Calculated properties

According to HSE06 hybrid DFT, the (010) surface of Pb5Se3Te2 (space group Immm) (12.5 Å film) has a conduction band minimum below the vacuum level of 3.4 eV.
According to AM05, a (100) thin film of Ca4GeS5 (ca. 9 Å thick, in the ordered crystal's own setting) has a conduction band minimum below the vacuum level of 1.7 eV.
According to rVV10, a two-dimensional crystal of InSbS (space group C2/m, monoclinic) (1-layer slab) has a conduction band minimum below the vacuum level of 3.9 eV.
At the rVV10 level, a two-dimensional crystal of stannous selenide (space group P21/m, monoclinic) (2 layers thick) (remark: doubtful: the cells may differ in a second way, such as a distortion that only some of them made, so their differences needn't come from the stated change) shows a conduction band minimum below the vacuum level of 3.7 eV. Experiment gives SnSe (orthorhombic (GeS-type, Pnma)) an electron affinity of 4.03 eV ((100) face, photoemission plus optical absorption).
At the DFT (PBEsol) level, CdGaSbSe(11-20) (space group R3m, rhombohedral) (d_slab = 6.5 Å) shows a conduction band minimum below the vacuum level of 4.3 eV.
At the N12 level, sodium carbodiimide(010) (space group C2/m, monoclinic) (d_slab = 9.9 Å) shows a conduction band minimum below the vacuum level of 1.5 eV.
According to HSE06 hybrid DFT, Rb2MnHgCl6(100) (space group Fm-3m, cubic) (d_slab = 10.8 Å) (remark: not the ground state) has a conduction band minimum below the vacuum level of 4.6 eV.
At the r2SCAN+rVV10 level, a (11-20)-oriented surface of potassium hexafluoroiridate(V) (space group R-3m, rhombohedral) (d_slab = 15.2 Å) shows a conduction band minimum below the vacuum level of 7.2 eV.